Computed values

MnCo (Pm-3m), (110) surface, 4.0 Å film / GGA-PBEsol / work function 4.80 eV
Sr4PdPb(100) surface (Pmn21), thickness t = 5.3 Å / r²SCAN / work function 2.23 eV
hexagonal tungsten mononitride(11-20) surface (P-6m2), thickness t = 8.5 Å / GGA-PBEsol / work function 4.56 eV [measured: WN (phase not stated): work function = 5 eV (capacitor top electrode material)]
Ba2IrO4, (001)-cut slab, thickness: approx. 13 Å, indexing: ordered cell / revPBE / work function 1.15 eV
aluminum arsenide, (110)-cut slab, ~14 Å thick, outermost As replaced by N / PBE+D3(BJ) / work function 4.66 eV
PdAu2(001) surface (I4/mmm), thickness t = 17.8 Å / GGA-PBE / work function 5.16 eV
titanium monosilicide(010) surface (Cmmm), thickness t = 12.6 Å / GGA-PBE / work function 3.58 eV
vanadium dioxide, (001)-cut slab, approximately 7 Å thick / revPBE / work function 4.69 eV
Bh CoPt(11-20) surface (P-6m2), thickness t = 9.4 Å / GGA-PBEsol / work function 4.95 eV
B19 WIr (Pmma), (100) surface, 11.1 Å film / GGA-PBEsol / work function 5.15 eV
In3AuSn(010) surface (Cm), thickness t = 3.5 Å / GGA-PBEsol / work function 3.95 eV
carbon (Fmmm), freestanding sheet, 3-layer / rev-vdW-DF2 (remark: doubtful) / work function 4.45 eV [measured: C (graphene, P63/mmc): work function = 4.6 eV (monolayer)]
NaCl-type tin monoselenide(110) surface, thickness t = 10.5 Å / GGA-PBEsol / work function 4.09 eV [measured: SnSe (Pnma): work function = 3.9 eV]
ordered W0.5Mo0.5Si2, (010)-cut slab, ~8 Å slab cut parallel to the {001} planes of the tetragonal parent structure / SCAN / work function 4.55 eV
ordered Sn0.5Ge0.5(001) surface (Pmma), 18.8-Å-thick slab passivated with hydrogen / RPBE / work function 4.51 eV
YFeNiSi2 (I-4m2), (100) surface, 7.7 Å film / RPBE (remark: doubtful) / work function 3.78 eV
indium monotelluride(101) surface (I4/mcm), thickness t = 10.8 Å / GGA-PBEsol / work function 4.27 eV
hexagonal FeGe (P6/mmm), (10-10) surface, 7.1 Å film / GGA-PBEsol / work function 4.60 eV
B2 CoTi(110) surface, thickness t = 8.4 Å / GGA-PBE / work function 4.10 eV
tungsten ditelluride, tantalum at the tungsten position (TaW) in a sheet, 25% Ta doping / r²SCAN / work function 4.87 eV
ScRu, (110)-cut slab, ~9 Å thick, outermost Sc replaced by Hf / r²SCAN / work function 4.30 eV
diyttrium carbide electride(11-20) surface (R-3m), thickness t = 5.3 Å / r2SCAN+rVV10 / work function 3.05 eV [measured: Y2C (R-3m): work function = 2.9 eV (polycrystal, photoelectron spectroscopy)]
RuCoNiGe6 (Imm2), (110) surface, 13.1 Å film / r2SCAN+rVV10 / work function 4.84 eV
CoPd(001) surface (C2/m), thickness t = 13.1 Å / r²SCAN / work function 4.49 eV